Computed values

## Ag2SrCdCl6 (R3)
MS1 results
volume per atom: 26.9 Å³/atom

## BaAsH (R3m, no. 160)
r2SCAN results
volume per atom: 26.4 Å³/atom

## η-AuSn4 (Ccce, no. 68), under biaxial strain of +1.6% in the (010) plane
AM05 results
volume per atom: 25.6 Å³/atom
measured: unstrained AuSn4 (Aea2): volume 24.84 Å³/atom (diffraction)

## Zr2HfGeO8 (I-4, no. 82)
PBEsol results
volume per atom: 10.8 Å³/atom

## WPtAgAl (F-43m)
SevenNet-l3i5 (machine-learned potential) results
volume per atom: 15.7 Å³/atom

## Ti2PdSi2 (Immm, no. 71)
r2SCAN+SOC results
volume per atom: 14.9 Å³/atom

## Nb3Ni2 (I4/mmm, no. 139)
PBEsol results
volume per atom: 14.8 Å³/atom

## PbPdPt2O6 (Cmmm, no. 65)
r2SCAN+rVV10 results
volume per atom: 12.3 Å³/atom

## BeZn4S5 (R3m)
PET-OMAD-S (machine-learned potential) results
volume per atom: 18.2 Å³/atom

## BAs (R-3m)
PET-OMat-S (machine-learned potential) results
volume per atom: 14.2 Å³/atom
measured: BAs (F-43m): volume 13.63 Å³/atom (diffraction)

## CoNi2Al3 (P-3m1, no. 164)
HSE03 results
volume per atom: 11.6 Å³/atom

## potassium tellurate(VI) (I4/mmm, no. 139)
MACE-MPA-0 (machine-learned potential) results
volume per atom: 16.1 Å³/atom
measured: K2TeO4 (Pnma): volume 18.52 Å³/atom (diffraction)

## MnAgF6 (R-3, no. 148)
r2SCAN results
remark: doubtful
volume per atom: 12.7 Å³/atom

## Zn2GeSiAs4 (I-4, no. 82)
r2SCAN results
volume per atom: 22.0 Å³/atom

## NaCaLuH6 (P-6, no. 174)
r2SCAN+SOC results
volume per atom: 10.7 Å³/atom

## Au2InBi2Sb (P-4m2, no. 115)
PBEsol results
volume per atom: 26.4 Å³/atom

## Cd2SSe (Pmm2)
PBEsol results
volume per atom: 26.4 Å³/atom

## wurtzite ZnO (P63mc), -2% biaxial strain in the (10-10) plane
PET-OMAD-S (machine-learned potential) results
volume per atom: 11.6 Å³/atom
measured: unstrained ZnO (P63mc): volume 11.90 Å³/atom (298 K, diffraction)

## CuNi2InSb (P3m1, no. 156)
r2SCAN+rVV10 results
volume per atom: 15.6 Å³/atom

## Mg2Ni3As (R-3m, no. 166)
LDA results
volume per atom: 13.0 Å³/atom

## Ti6N2O (P-31m, no. 162)
r2SCAN+rVV10 results
volume per atom: 12.2 Å³/atom

## TiBC (P63/mmc)
LDA results
volume per atom: 7.7 Å³/atom

## Li2NaTa3O9 (P-3m1)
MACE-MPA-0+D3(BJ) (machine-learned potential) results
volume per atom: 12.4 Å³/atom

## GeSi3 (Cmcm, no. 63)
PET-OMat-S (machine-learned potential) results
volume per atom: 21.1 Å³/atom